| compound | space group | case | experimental value | theory | volume per atom [Å^3/atom] |
|---|---|---|---|---|---|
| hexagonal RbF (rubidium fluoride) | P63/mmc | - | RbF (Fm-3m): volume = 22.43 Å³/atom (diffraction) | PET-MAD-S 1.6 (machine-learned potential) | 27.1 |
| monoclinic LiCrOF3 | P21 | - | - | PBE+U | 11.8 |
| tetragonal NaFeNb2O6 | P4/mmm | at 10 GPa | - | SevenNet-0 (machine-learned potential) | 12.3 |
| tetragonal CeO2 (ceria) | P42/mnm | - | CeO2 (Fm-3m): volume = 13.19 Å³/atom (295 K, diffraction) | PET-OMat-S (machine-learned potential) | 16.1 |
| monoclinic Fe3Pt2Pd3Ni4 | P2/m | - | - | PET-OMat-S (machine-learned potential) | 13.2 |
| trigonal NbMoS2Se2 | P3m1 | -2.4% biaxial strain in the (0001) plane | - | GFN1-xTB (tight binding) | 17.2 |
| trigonal Sn2Ti2SSe7 | P3m1 | +2.4% uniaxial strain along [11-20] | - | rev-vdW-DF2 | 24.0 |
| Cs2FeCdGe6N6 | Fm-3m | - | - | LDA | 28.3 |
| rhombohedral V4MoN5 | R-3m | - | - | MACE-MPA-0 (machine-learned potential) | 8.9 |
| tetragonal RhCuAl4 | P4/mmm | - | - | PBE | 16.8 |
| monoclinic NbW2MoS5Te3 | Pm | -2% biaxial strain in the (001) plane | - | rev-vdW-DF2 | 20.3 |
| PdAu3 | I4/mmm | - | - | r2SCAN | 16.9 |